Computed values

surface reaction CCN_ads → CN_ads + C_ads at the Al/Ir-terminated (110) surface of IrAl
functional: rev-vdW-DF2
remark: this method missed its lab check; the surface itself rearranges
E_a from the adsorbed reactant: 1.31 eV

CH₃N* → CH₂N* + H* on Al/Ni-terminated NiAl(110)
functional: harmonic transition-state theory on RPBE//rev-vdW-DF2
200 °C forward rate constant, log10(k/s⁻¹): 2.3
300 °C forward rate constant, log10(k/s⁻¹): 4.2
400 °C forward rate constant, log10(k/s⁻¹): 5.5
log10 of the reverse rate constant in s⁻¹ at 300 °C, per site at unit coverages: 8.0

copper (Cu) [Fm3̄m, cubic], cleavage fracture on a (111) plane decorated with Pt_Cu substitutional defects, Pt at the cleaved surface after relaxation, Pt areal density 4.52 nm⁻², i.e. 1 per 4 in-plane primitive cells, uncharged cell, interlayer spacing 2.06 Å at the cut
functional: r²SCAN
Bader charge on Pt: -0.70 e
nearest Pt–Cu separation: 2.527 Å
Pt height above the topmost host atom: -0.02 Å

gaseous RhCp(PF3), name: (cyclopentadienyl)(trifluorophosphine)rhodium
functional: ωB97M-V without VV10//ωB97X-D3(BJ)
remark: not checked against measurements; a ground state's spin is unsure
rotationally averaged electronic polarisability in the static limit: 16.8 Å^3

Magnéli phase Ti₆O₁₁ [P1̄, triclinic]
functional: rev-vdW-DF2
remark: has imaginary modes; open d shells are described poorly without a U
volume per atom: 10.6 Å3/atom
expt.: volume = 10.53 Å³/atom (diffraction)

the aqueous cleavage of the Ge-Si bond of GeH2(SiH3)-SiH3 (a cluster model of SiGe) by water (helped by F⁻), 3 further explicit waters, etchant at 1 mol/L, direct path with no adduct
functional: PBE0-D3(BJ)/SMD//B3LYP-D4
remark: this method missed its lab check
ΔG of the reactant complex vs. separated reactants (25 °C): 20.9 kJ/mol
free energy at 25 °C of the bond-cleaved intermediate with a new group on the centre, relative to the isolated reactants: 165.0 kJ/mol
ΔG of the product complex vs. separated reactants (25 °C): 50.8 kJ/mol

alpha-aluminum oxide [R3̄c, rhombohedral], substitutional N impurity at the O site paired with a substitutional Cl impurity at the O site (NO–ClO), charge +2, atom: Cl with 1 N at 1.80 Å and 3 Al at 2.14 to 2.30 Å, part of the defect
functional: HSE06 ΔSCF on r2SCAN geometries
remark: such values missed their lab check, which had only other elements
Cl 2p core-level binding energy shift relative to substitutional Cl on the O site in charge state +1: 2.07 eV

gaseous Mo(CO)(CNMe), name: carbonyl(methyl isocyanide)molybdenum
functional: ωB97M-V//ωB97X-D3(BJ)
remark: not checked against measurements; a ground state's spin is unsure
adiabatic ionization potential: 5.39 eV

Rh(C2H4)2(acac) adsorbed on Rh(111) precovered with 23.5 B per nm², 1.57 nm² cell, acac: acetylacetonate
functional: rev-vdW-DF2
remark: an adsorbed state may be short-lived; the layer has a lower arrangement that the search missed; the search may have missed a lower arrangement of the layer
minimum bond length from adsorbed-species rhodium to surface boron: 2.24 Å
minimum bond length from adsorbed-species carbon to surface boron: 1.68 Å
maximum Rh–C bond distance in the adsorbate: 2.16 Å
length of the longest C-C bond within the adsorbed species: 1.50 Å
maximum Rh–O bond distance in the adsorbate: 2.31 Å
maximum C–O bond distance in the adsorbate: 1.25 Å

SiO₂ in a low-density amorphous state, one CH4 molecule, transition state at a single cell's bottleneck: centre to nearest atom of the empty glass 2.62 Å, ring composition 9 Si and 9 O, shortest guest–glass separation H···O 2.24 Å
functional: r2SCAN+rVV10
remark: the glass is a bond-switching model
net AIM charge on the molecule: 0.01 e
longest intramolecular bond length: 1.092 Å
largest single-atom displacement of the glass network: 0.22 Å
strain energy E_strain of the host glass: 0.10 eV

aqueous-phase ligand substitution ([Ge(OH)₅]⁻ + Cl⁻ + H⁺ ⇄ [GeCl(OH)₄]⁻ + H₂O)
functional: DLPNO-CCSD(T)/CBS//B3LYP-D4 plus ωB97M-V/SMD solvation with no outer waters and a literature proton hydration energy
remark: not checked against measurements, and ωB97M-V/SMD's mean absolute error on binding constants is 8.1 log units
log K at 25 °C: 13.7

interstitial O at the coincidence interface of tetragonal MoSi2(110) with bcc Ta(110), site: most stable interstitial, area per solute: 1.06 nm², matched surface cells: 3:7, rotation: 24.7°, Ta strain: 1.4% and -3.1%
functional: r²SCAN
remark: not checked against measurements; an idealized interface, with no sites tried inside the Ta
segregation energy relative to an interstitial site in bulk MoSi₂ (negative = favourable): -5.12 eV